* ScGa₂In₃N₆ in Cm: HSE06 computed E_g^dir 1.927 eV
* 2H-MoTe2 in P63/mmc, +2% biaxial strain in the (0001) plane: rVV10 computed E_g^dir 0.782 eV; vs observed: unstrained MoTe2 (P63/mmc): smallest direct gap = 1.06 eV (spectroscopic ellipsometry)
* Ba₂TiPbO₆ in Amm2, +3% biaxial (001) strain at constant perpendicular cell length: LDA+U computed E_g^dir 0.913 eV
* NaAuRe₂O₈ in I-4, under an applied pressure of 4.5 GPa: PBE computed E_g^dir 1.149 eV
* SrMgTe₄ in P2₁/c: PBE0@PBE computed E_g^dir 2.800 eV
* Cs₂LiSbBr₆ in Amm2: HSE06 computed E_g^dir 0.932 eV
* MgSn₅O₆ in P4mm, -0.75% biaxial strain parallel to (001): r2SCAN+rVV10 computed E_g^dir 1.581 eV
* W3MoSe5Te3 in Pm: HSE06 computed E_g^dir 1.155 eV
* PbTiO₂Se in P4/mmm, fixed PbTiO₂S cell: HSE06 computed E_g^dir 0.353 eV
* Bi₃GaSe₃Te₃, 2D sheet: HSE06 computed E_g^dir 1.381 eV
* CuPt-type In₀.₅Ga₀.₅P, under an applied pressure of 4.5 GPa: HSE06@PBE computed E_g^dir 1.777 eV; vs observed: In0.5Ga0.5P (CuPt-ordered, R3m) at ambient pressure: band gap = 1.85 eV (298 K, ordered alloy, smallest gap observed)
* Mg₃SnSi₂N₆ in P31m: HSE06@PBE computed E_g^dir 1.648 eV